First-principles data

Task: estimate the B3LYP result for cubic barium zirconate [Pm-3m, No. 221].
Answer: cell length a 4.232 Å
As measured, it has a = 4.19 Å.

Task: estimate the DFT-PBE result for AsI3 [R-3] (remark: it relaxed far from the starting structure).
Answer: calculated energy gap 2.2 eV
As measured, AsI3 (R-3) has a band gap of 2.54 eV (single crystal, linear extrapolation to 0 K).

Q: What does B3LYP give for CoBr2 (cobalt(II) bromide) [P-3m1, No. 164] (using the Hubbard-U-corrected r2SCAN-rVV10 structure) (remark: it relaxed far from the starting structure)?
A: The calculated energy gap is 3.4 eV.
As measured, CoBr2 (P-3m1) has a band gap of 3.0 eV (film, 1 layer, scanning tunnelling spectroscopy).

Task: estimate the r²SCAN0 result for Ba2In2Se5 [Pbca].
Answer: heat of formation -1.6 eV per atom

Q: What does PET-OMATPES (a learned potential that was trained on r²SCAN), at its own relaxed structure and not DFT's give for γ′-Fe4N [Pm-3m]?
A: The heat of formation is -0.1 eV per atom.
When it is measured, the formation enthalpy is -2.55 kcal/mol (298 K).

Task: estimate the DFT (r2SCAN) result for low-temperature argyrodite Ag8SnSe6 (remark: it relaxed far from the starting structure).
Answer: cell length a 8.067 Å, cell parameter along the b axis 7.845 Å and c lattice constant 11.031 Å
When Ag8SnSe6 (Pmn21) is measured, a = 11.07 Å (β', 298 K, on the paper's own axes).

Task: estimate the vdW-DF3-opt2 result for Ca2CuO3 (dicalcium cuprate) [Immm, No. 71].
Answer: shear modulus (isotropic average) 67.9 GPa, orientation-averaged Young's modulus 172 GPa, isotropic Poisson's ratio 0.264, single-crystal elastic constant C11 186 GPa, single-crystal elastic constant C12 36.1 GPa and single-crystal elastic constant C13 48.9 GPa

Task: estimate the DFT (r2SCAN) result for hexagonal chromium monohydride.
Answer: cell length a 2.814 Å and c lattice constant 4.538 Å
In experiments on it, a = 2.719, c = 4.433 Å (powder, 8 K, neutron diffraction).

Q: What does DFT-PBEsol give for rock-salt lead sulfide?
A: The shear modulus (isotropic average) is 32.9 GPa, the orientation-averaged Young's modulus is 83.5 GPa, the isotropic Poisson's ratio is 0.269, the single-crystal elastic constant C11 is 149 GPa, the single-crystal elastic constant C12 is 15.7 GPa and the single-crystal elastic constant C13 is 15.7 GPa.
In the lab, it shows a shear modulus of 27.9 GPa (isotropic average of measured elastic constants), a Young's modulus of 84 GPa (cubic, polycrystal, 293 K), a Poisson's ratio of 0.27 (polycrystal, PECS sintered), a C11 of 127 GPa (galena, single crystal, 298 K) and a C12 of 29.8 GPa (galena, single crystal, 298 K).

Task: estimate the r²SCAN+D4 result for CaFe4Sb12 skutterudite.
Answer: atomic volume 23 Å³/atom

Q: What does LAK give for L12 CrPt3?
A: The cell length a is 3.956 Å.
In the lab, it shows a = 3.873 Å (diffraction).

Task: estimate the rVV10 result for LuNiSi3 [Cmmm, No. 65].
Answer: heat of formation -0.5 eV per atom

Q: What does DFT (r2SCAN) give for KInS2 [C2/c, No. 15]?
A: The heat of formation is -1.2 eV per atom.

Q: What does PBE+D3 give for K3Nb2AsSe11 [Cc, No. 9]?
A: The heat of formation is -0.7 eV per atom.

Task: estimate the r²SCAN0 result for B1 calcium oxide.
Answer: incompressibility 122 GPa
Experiment gives it a bulk modulus of 112 GPa (298 K, isothermal).

Q: What does DFT (r2SCAN) give for alpha-TiPt (remark: in its own antiferromagnetic order)?
A: The magnetic moment per atom is 0.0 μB per atom.